First-principles data

We ran Stillinger-Weber (force field) on HgZn$_{4}$S$_{3}$Se$_{2}$ (space group I$\bar{4}$m2, tetragonal) and found that its isotropic shear modulus μ (Hill approximation) is 24.00 GPa, its Hill-averaged Young's modulus is 64.88 GPa, its elastic tensor component C$_{11}$ is 104.9 GPa, its elastic tensor component C$_{12}$ is 51.35 GPa, its elastic tensor component C$_{13}$ is 60.60 GPa and its elastic tensor component C$_{33}$ is 101.9 GPa.

When Y6Rh2Al5InGe4 (space group Amm2) is calculated with r2SCAN+D3(BJ), the near-Fermi-level density of states (DOS, window half-width ≈ 0.4 eV) is 0.285 states/eV per atom.

We ran TPSS on copper aluminum oxide (CuAl$_{2}$O$_{4}$) (space group Fd$\bar{3}$m, cubic) and found that its near-Fermi-level density of states (DOS, window half-width ≈ 0.4 eV) is 0.448 states/eV per atom, its spin polarization near the Fermi level is -84.04 % and its largest local magnetic moment (spin contribution) is 0.652 μ_B.

We ran r2SCAN+rVV10 on Ga$_{7}$P$_{2}$As$_{3}$Sb$_{2}$ (space group Cm, monoclinic) (2 GPa) and found that its volume is 22.8 Å³/atom.

When VRh (space group Pmma) is calculated with HSEsol, the volume is 12.9 Å³/atom. Measurements on VRh (P4/mmm) find a volume of 13.58 Å³/atom (diffraction).

When Ag2MnWO6 (space group R3) is calculated with PBEsol+DMFT, the maximum long-time d-shell magnetic moment in the paramagnetic phase is 2.955 μ_B and the maximum equal-time d-shell moment is 3.147 μ_B.

When Ag$_{2}$CdSnS$_{2}$Se$_{2}$ (space group Aem2, orthorhombic) is calculated with PET-MAD-S 1.6 (machine-learned potential), the largest normal-mode wavenumber at the simulation cell's Brillouin-zone center is 313.6 cm^-1 and the energy relative to the Fmm2 ordering is 84.67 meV/atom.

When Ca$_{2}$CrO$_{3}$I (space group P4/nmm, tetragonal) (cell parameters taken from Ca$_{2}$CrO$_{3}$Br) is calculated with PBEsol+DMFT, the computed bandgap energy is 2.38 eV.

When Ag4Au5Zn (space group P2/m) (+1% uniaxial strain along [100]) is calculated with PET-MAD-S 1.6 (machine-learned potential), the strain energy is 0.285 meV/atom and the uniaxial normal stress (compression negative) is 0.519 GPa.

We ran HSE06 on A15 V3Sn (space group Pm-3n) (-1.5% biaxial strain in the (111) plane) and found that its volume is 14.7 Å³/atom. Measurements on unstrained V3Sn (Pm-3n) find a volume of 15.44 Å³/atom (diffraction).

When Al$_{2}$TeS$_{4}$ (space group C2/m, monoclinic) (shear strain of +1.5% between the [010] and [100] directions) is calculated with rev-vdW-DF2, the average electron effective mass is 0.38 m_0.

We ran r²SCAN on Zn$_{3}$SeTe$_{2}$ (space group C222, orthorhombic) (under biaxial strain of +1.5% in the (001) plane) and found that its average electron effective mass is 0.08 m_0.